{"formula": "HfVW", "sg": "P3m1", "xc": "MACE-MPA-0 (machine-learned potential)", "stiffness matrix element C44 [GPa]": 60.93, "Poisson's ratio (Hill)": 0.385}
{"formula": "HfNb2CN2", "sg": "Immm, orthorhombic", "xc": "PET-OMat-S (machine-learned potential)", "remark": "without LO-TO splitting", "highest Γ-point phonon frequency [cm-1]": 668}
{"formula": "B2 PdAl", "case": "+2.4% biaxial (001) strain at constant perpendicular cell length", "xc": "SG4", "remark": "without LO-TO splitting", "highest Γ-point phonon frequency [cm-1]": 214}
{"formula": "thortveitite (Sc2Si2O7)", "sg": "C2/m, monoclinic", "case": "(100)-plane biaxial strain: -3%", "xc": "PBEsol", "calculated band gap [eV]": 4.48}
{"formula": "SnSiO4", "sg": "I-4, tetragonal", "case": "pressure: 2.5 GPa", "xc": "HSE06", "average volume per atom [A^3/atom]": 16.6}
{"formula": "CuTl2PS2", "sg": "I-4m2, tetragonal", "xc": "r²SCAN", "crystal density [g cm⁻³]": 6.527, "average nearest-neighbour interatomic distance [Å]": 2.460, "lattice constant a [Å]": 4.124, "c lattice constant [Å]": 16.98, "average Tl-site bond length (4 nearest neighbors) [Å]": 2.595}
{"formula": "TiTaNb2", "sg": "F-43m", "case": "on the lattice of TiTaW2", "xc": "r²SCAN", "D(E) averaged from about 0.2 eV below to about 0.2 eV above E_F [states/eV per atom]": 1.588, "average Fermi velocity [10⁵ m/s]": 4.565, "directionally averaged bare plasma frequency [eV]": 8.349, "orientationally averaged ρλ figure of merit [10⁻¹⁶ Ω m²]": 3.887}
{"formula": "Sc3As2S", "sg": "Immm, orthorhombic", "case": "pressure: 5 GPa", "xc": "r²SCAN", "average volume per atom [A^3/atom]": 18.7}
{"formula": "Mo2N", "sg": "P-31m", "xc": "r²SCAN", "average volume per atom [A^3/atom]": 12.2, "observed": "Mo2N (I41/amd): volume = 11.76 Å³/atom (diffraction)"}
{"formula": "IrRhPt4Al6", "sg": "I4/mmm, tetragonal", "xc": "BEEF-vdW", "ΔE_f [eV atom⁻¹]": -0.94}
{"formula": "Pd2AuIn4", "sg": "C2/m, monoclinic", "case": "strained +4.5% in shear between [010] and [001]", "xc": "LDA", "D(E) averaged from about 0.2 eV below to about 0.2 eV above E_F [states/eV per atom]": 0.400}
{"formula": "La3Zn2Sn", "sg": "P4/mmm, tetragonal", "case": "at the lattice parameters of La3Zn2Al", "xc": "SCAN", "D(E) averaged from about 0.2 eV below to about 0.2 eV above E_F [states/eV per atom]": 0.845}
{"formula": "Rb3KH4", "sg": "Cmmm, orthorhombic", "xc": "PBEsol", "remark": "doubtful", "hole eff. mass (directional harmonic avg.) [m_e]": 0.868}
{"formula": "Li2TlAlSe2S2", "sg": "C2, monoclinic", "xc": "r2SCAN0", "calculated minimum direct band gap [eV]": 3.070}
{"formula": "Mo4SiC2P", "sg": "P-6m2, hexagonal", "xc": "PET-OMAD-S (machine-learned potential)", "lowest ω_opt(Γ) (< 0 if imaginary) [cm-1]": 93.71}
{"formula": "MnZnSi", "sg": "P4/nmm", "xc": "PBEsol", "remark": "not the ground state", "average volume per atom [A^3/atom]": 13.3}